Simulation summary

Crystal, Space group, Case, expt., Functional, Average volume per atom [Å³ per atom]
wurtzite gallium phosphide, #186, -, GaP (F-43m): volume 20.24 Å³/atom (diffraction), PW91, 21.2
stannite copper cadmium tin selenide, -, at a pressure of 2 GPa, Cu2CdSnSe4 (I-42m) at ambient pressure: volume 24.26 Å³/atom (diffraction), GGA-PBEsol, 23.4
tetragonal AgAl4CoNi2, #123, -, -, PET-OMat-S (machine-learned potential), 13.0
monoclinic N3Ta2Zr, #12, -, -, GGA-PBE, 11.2
cubic perovskite SrTaO3, Pm-3m, -, -, GGA-PBE, 13.3
orthorhombic ordered W0.5Mo0.5, #65, -, -, GGA-PBE, 16.0
Hf4Sn2SiGeO16, P-4m2, -, -, GGA-PBEsol, 12.1
tetragonal As2CaCoFe, #119, -, -, GGA-PBE, 16.9
orthorhombic Ba2BiO6Ta, #25, uniaxially strained by +3% along [001], -, AM05, 17.9
rhombohedral N8Si3Zr3, #146, -, -, PET-OMAD-S (machine-learned potential), 11.7
trigonal AsBInP, #156, -1.6% biaxial strain parallel to (10-10), -, LDA, 18.2
hexagonal CrN2Zr, #187, -, -, r2SCAN+rVV10, 10.7